Compound	Symmetry	Case	Theory	Remark	Result	observed
SrBiNO5	P1, #1	antimony dopant on a bismuth site (Sb_Bi), substituted fraction x = 1/4	DFT-HSE06	-	theoretical widest band gap in the vicinity of the Fermi level 3.234 eV; theoretical E_gap (HOMO-LUMO) 3.234 eV	-
Mo3S4	R-3, #148	bromine dopant on a sulfur site (Br_S) (3-fold site), substituted fraction x = 1/16	DFT-HSE06	-	theoretical widest band gap in the vicinity of the Fermi level 0.736 eV; theoretical E_gap (HOMO-LUMO) 0.000 eV	undoped Mo3S4 (Mo6PbS8 type, R-3): band gap 0 eV (a metal, no gap)
α-dimagnesium tricarbide	-	rhenium dopant on a magnesium site (Re_Mg), doped with 12.5% rhenium	HISS	-	theoretical widest band gap in the vicinity of the Fermi level 0.915 eV; theoretical E_gap (HOMO-LUMO) 0.915 eV; net spin magnetisation per cell 1 μ_B; largest atomic spin magnetic moment 0.460 μ_B	-
MgCd2Zn3Se6	Cm	Ga substituting for Cd (site 2 of 2), 1 in 6	DD-r²SCANH	-	theoretical widest band gap in the vicinity of the Fermi level 1.545 eV; largest atomic spin magnetic moment 0.171 μ_B	-
Rb2KRhCl6	P-3m1, #164	-	rev-vdW-DF2	-	theoretical widest band gap in the vicinity of the Fermi level 1.821 eV; theoretical E_gap (HOMO-LUMO) 1.821 eV	-
half-Heusler TiPtGe	-	-	B1WC	-	theoretical widest band gap in the vicinity of the Fermi level 1.787 eV; theoretical E_gap (HOMO-LUMO) 1.787 eV	-
RbScCr2O8	C2/m, #12	neutral antisite scandium on the chromium sublattice (Sc_Cr), simulation box of 36 atoms	PBEsol+U	doubtful	theoretical widest band gap in the vicinity of the Fermi level 1.085 eV	-
TlAlMo2O8	P-3m1	neutral O vacancy (1-fold site), 36-atom cell	evGW0@r²SCAN	doubtful	theoretical widest band gap in the vicinity of the Fermi level 4.189 eV	-
Na2BiInSe4	P2/m, #10	lead dopant on a sodium site (Pb_Na) (site 2 of 2), doped with 25% lead	DFT-HSE06	-	theoretical widest band gap in the vicinity of the Fermi level 0.462 eV; theoretical E_gap (HOMO-LUMO) 0.000 eV	-
BeZnSe2	Pmc2_1, #26	neutral antisite zinc on the beryllium sublattice (Zn_Be), simulation box of 32 atoms	GAM	-	theoretical widest band gap in the vicinity of the Fermi level 2.175 eV; theoretical E_gap (HOMO-LUMO) 2.175 eV	-
Cd4HgSe2Te3	Cm, #8	-	CAM-B3LYP	-	theoretical widest band gap in the vicinity of the Fermi level 3.006 eV; theoretical E_gap (HOMO-LUMO) 3.006 eV	-
Cd6HgTe7	R3m, #160	-	DFT-HSE06	-	theoretical widest band gap in the vicinity of the Fermi level 1.048 eV; theoretical E_gap (HOMO-LUMO) 1.048 eV	-
MgGa2Se2Te2	C2, #5	-	DFT-HSE06	-	theoretical widest band gap in the vicinity of the Fermi level 2.372 eV; theoretical E_gap (HOMO-LUMO) 2.372 eV	-
lanthanum sulfofluoride	P-6m2, #187	-	r²SCAN+rVV10	-	theoretical widest band gap in the vicinity of the Fermi level 1.974 eV; theoretical E_gap (HOMO-LUMO) 1.974 eV	LaSF (P4/nmm): band gap 2.71 eV (powder, diffuse reflectance)
vacancy-ordered double perovskite cesium hexabromotellurate(IV)	Fm-3m, #225	-	optPBE-vdW	-	theoretical widest band gap in the vicinity of the Fermi level 1.961 eV; theoretical E_gap (HOMO-LUMO) 1.961 eV	optical gap 2.2 eV (optical)
Cu2Te2O5Cl2	P-4, #81	sulfur dopant on a chlorine site (S_Cl), doped with 25% sulfur	TPSSh	not the ground state; doubtful	theoretical widest band gap in the vicinity of the Fermi level 1.139 eV	-
Ca4Bi2O	I4/mmm	-	r²SCAN+D3(BJ)-ATM	-	theoretical widest band gap in the vicinity of the Fermi level 1.164 eV; theoretical E_gap (HOMO-LUMO) 1.164 eV	-
Na4AuCoO5	Cmcm, #63	neutral missing sodium atom (v_Na) (4-fold site), simulation box of 44 atoms	DFT-HSE06	-	theoretical widest band gap in the vicinity of the Fermi level 2.602 eV; theoretical E_gap (HOMO-LUMO) 0.259 eV; net spin magnetisation per cell 15 μ_B; largest atomic spin magnetic moment 2.948 μ_B	-
orthorhombic indium(II) sulfide	Pnnm, #58	-	DFT-HSE06	doubtful: the k-points may have missed a band edge, or a crossing of bands	theoretical widest band gap in the vicinity of the Fermi level 1.898 eV; theoretical E_gap (HOMO-LUMO) 1.898 eV	band gap 1.9 eV (orthorhombic)
In4Ga2PAs5	C2	-	DFT-HSE06	-	theoretical widest band gap in the vicinity of the Fermi level 0.706 eV; theoretical E_gap (HOMO-LUMO) 0.706 eV	-
Ca2MnSe3	Cmcm	Ga substituting for Mn, 1 in 6	DFT-r2SCAN	-	theoretical widest band gap in the vicinity of the Fermi level 0.811 eV; theoretical E_gap (HOMO-LUMO) 0.424 eV	-
Ga2PBi	I-42d, #122	-	DFT-HSE06	-	theoretical widest band gap in the vicinity of the Fermi level 0.444 eV; theoretical E_gap (HOMO-LUMO) 0.444 eV	-
Mg2Hg3Zn2SbTe6	P1, #1	short dopant–dopant distance	DFT-HSE06	doubtful: the cells may differ in a second way, such as a distortion that only some of them made, so their differences needn't come from the stated change	theoretical widest band gap in the vicinity of the Fermi level 0.802 eV	-
Mg2Cd2S3Se	R3m, #160	-	DFT-HSE06	-	theoretical widest band gap in the vicinity of the Fermi level 2.260 eV; theoretical E_gap (HOMO-LUMO) 2.260 eV	-
orthorhombic lanthanum orthotantalate	-	copper dopant on a tantalum site (Cu_Ta), substituted fraction x = 1/4	DFT-HSE06	-	theoretical widest band gap in the vicinity of the Fermi level 3.265 eV; theoretical E_gap (HOMO-LUMO) 1.276 eV	-
SrLaAuSTe2	Cmcm, #63	-	DFT-PBEsol	-	theoretical widest band gap in the vicinity of the Fermi level 0.664 eV; theoretical E_gap (HOMO-LUMO) 0.664 eV	-
Sc2ZnVO6	P1, #1	-	DFT-PBEsol	doubtful	theoretical widest band gap in the vicinity of the Fermi level 2.106 eV	-
Cu2CdGeTe4	I-42m, #121	silver dopant on a copper site (Ag_Cu), substituted fraction x = 1/8	MN12-SX	-	theoretical widest band gap in the vicinity of the Fermi level 0.698 eV; theoretical E_gap (HOMO-LUMO) 0.480 eV	-
α-uranic oxide	P-3m1, #164	-	DFT-r2SCAN	-	theoretical widest band gap in the vicinity of the Fermi level 2.037 eV; theoretical E_gap (HOMO-LUMO) 2.037 eV	UO3 (P-3m1): band gap 2.26 eV (film, UV-vis spectroscopy)
Bi6TeO12	R-3, #148	-	DD-RSH-CAM	-	theoretical widest band gap in the vicinity of the Fermi level 4.506 eV; theoretical E_gap (HOMO-LUMO) 4.506 eV	-
magnesium dicarbide	P4_2/mnm, #136	ruthenium dopant on a magnesium site (Ru_Mg), substituted fraction x = 1/16	DFT-r2SCAN	-	theoretical widest band gap in the vicinity of the Fermi level 2.009 eV; theoretical E_gap (HOMO-LUMO) 2.009 eV	-
InGaS3	P6_1, #169	-	DD-RSH-CAM	-	theoretical widest band gap in the vicinity of the Fermi level 3.713 eV; theoretical E_gap (HOMO-LUMO) 3.713 eV	band gap 2.73 eV (imaging spectroscopic ellipsometry)